Computed values

Pt5Pd2NiSi8 [Pm] / PET-OMat-S (machine-learned potential) / average volume per atom 14.9 Å³/atom
rock-salt YSb / LAK / average volume per atom 31.1 Å³/atom [experiment: volume = 29.28 Å³/atom (diffraction)]